Calculations on hexagonal AlHf3 (P63/mmc) with r²SCAN+rVV10 yield a net magnetic moment μ of 0.0 μB/atom.
With r²SCAN, we obtain for monoclinic GaDy2Si (P21/m) (remark: 4f moments left out; the magnetic order is undecided) a net magnetic moment μ of 0.1 μB/atom.
Calculations on rhombohedral GdNaS2 (R-3m) with r²SCAN+rVV10 yield a net magnetic moment μ of 0.0 μB/atom. In experiments on it, the saturation moment per atom is 1.8 μB (powder, 0.5 K, SQUID magnetometry).
With r²SCAN, we obtain for orthorhombic MgGeN2 (Pna21) a net magnetic moment μ of 0.0 μB/atom.
With r²SCAN+rVV10, we obtain for hexagonal YTe (P63/mmc) a net magnetic moment μ of 0.0 μB/atom.
Calculations on monoclinic Sb4O16NP3 (Cm) with vdW-DF-cx yield a net magnetic moment μ of 0.0 μB/atom.
Calculations on AlZr2C MAX phase with DFT-LDA yield a net magnetic moment μ of 0.0 μB/atom.
Calculations on orthorhombic Mo11W12TiO48 (Cmmm) with r²SCAN+U (remark: the magnetic order is undecided) yield a net magnetic moment μ of 0.6 μB/atom.
Calculations on CaPt (Cmcm) with r²SCAN yield a net magnetic moment μ of 0.0 μB/atom.
With r²SCAN+D4, we obtain for orthorhombic MoZnTeO6 (P21212) a net magnetic moment μ of 0.0 μB/atom.
With r²SCAN, we obtain for trigonal InMgLi (P3m1) a net magnetic moment μ of 0.0 μB/atom.
With HSEsol, we obtain for tetragonal ordered Ag4Hf0.125Zr0.875Se4 (I-42m) a net magnetic moment μ of 0.0 μB/atom.
Calculations on orthorhombic Ni13Co3 (Amm2) with r²SCAN yield a net magnetic moment μ of 0.9 μB/atom.
With r²SCAN, we obtain for hexagonal Sn2Zn3Pt2 (P63/mmc) a net magnetic moment μ of 0.0 μB/atom.
With r²SCAN+rVV10, we obtain for rhombohedral In2HgSe3 (R3m) a net magnetic moment μ of 0.0 μB/atom.
Calculations on tetragonal In5Mg3 (I4/mmm) with r²SCAN+rVV10 yield a net magnetic moment μ of 0.0 μB/atom.
Calculations on orthorhombic SnZnAsP (I212121) with r²SCAN+rVV10 yield a net magnetic moment μ of 0.0 μB/atom.
With r²SCAN+rVV10, we obtain for trigonal Bi4SiTe7 (P-3m1) a net magnetic moment μ of 0.0 μB/atom.
Calculations on tetragonal Fe2LaSr2O7 (I4/mmm) with r²SCAN+U (remark: the magnetic order is undecided) yield a net magnetic moment μ of 0.8 μB/atom.
With r²SCAN, we obtain for orthorhombic NbRuO4 (Cmmm) (remark: the magnetic order is undecided) a net magnetic moment μ of 0.2 μB/atom.
With r²SCAN+rVV10, we obtain for monoclinic Y11La4S22 (C2/m) a net magnetic moment μ of 0.0 μB/atom.
Calculations on orthorhombic Gd4Ni2Si2Bi (Pnma) with r²SCAN yield a net magnetic moment μ of 3.3 μB/atom.
Calculations on orthorhombic Zn2SrO3 (Cmc21) with HSE yield a net magnetic moment μ of 0.0 μB/atom.
With r²SCANh, we obtain for monoclinic Zn31PbO16Se16 (C2) a net magnetic moment μ of 0.0 μB/atom.